Q: What does vdW-DF-cx give for wurtzite cadmium selenide?
A: The bulk modulus B0 is 50 GPa.
When it is measured, the bulk modulus is 53 GPa (wurtzite).